tetragonal SnHgK2Se4 (I-42m) by DFT-LDA => calculated E_gap 1.5 eV [experiment: SnHgK2Se4 (tetragonal): band gap 2.01 eV]
AsOF (Pnma) by DFT-LDA => calculated E_gap 4.0 eV
monoclinic Cd2MgTe3 (C2) by HSE06 hybrid DFT => calculated E_gap 1.5 eV
V (Im-3m), -1% biaxial strain in the (111) plane by HSE06 hybrid DFT => calculated E_gap 0.0 eV [experiment: unstrained V (Im-3m): band gap 0 eV (a metal, no gap)]
triclinic Ni2Pt3Fe (P1), ordered variant in P1 by HSE06 hybrid DFT => calculated E_gap 0.0 eV
orthorhombic Cr2B3 (Cmcm), [100]–[001] shear strain: +3.6% by SCAN => calculated E_gap 0.0 eV
tetragonal ZnAuNi2 (I4/mmm) by AM05 => calculated E_gap 0.0 eV
Zr2MoAu (P4/mmm) by AM05 => calculated E_gap 0.0 eV
triclinic C8H5ClN4 (P-1), pressurized to 4.5 GPa by HISS => calculated E_gap 3.4 eV
NaCl-type tin(II) telluride, -0.8% [001] uniaxial strain by HSE12 => calculated E_gap 0.3 eV [experiment: unstrained SnTe (Fm-3m): band gap 0.2 eV]
Li14MnCuO9 (P3), +2% biaxial strain in the (0001) plane by HSE06 hybrid DFT (remark: doubtful) => calculated E_gap 0.9 eV
orthorhombic GaPd2Ti2Sb (Ama2), pressurized to 2.5 GPa by HSE06 hybrid DFT => calculated E_gap 0.9 eV